Experiment gives bulk PbS0.5Se0.5 (alloy, Fm-3m) a band gap of 0.33 eV (300 K).
Task: estimate the PBEsol result for the (11-20) surface of Pb2SSe (space group P3m1) (10.1 Å film).
Answer: calculated Eg^dir 1.399 eV

Task: estimate the HSE03 result for a sheet of SiSSe (space group P3m1) (2 layers).
Answer: calculated Eg^dir 1.819 eV

When bulk HgTe (F-43m) is measured, the band gap is 0.0 eV (300 K).
Q: What does MS2 give for the (1 1 0) facet of coloradoite (HgTe) (11.5 Å thick film)?
A: The calculated Eg^dir is 0.449 eV.

Task: estimate the HSE03 result for Sc2TiSiO7 (space group Cm).
Answer: calculated Eg^dir 5.732 eV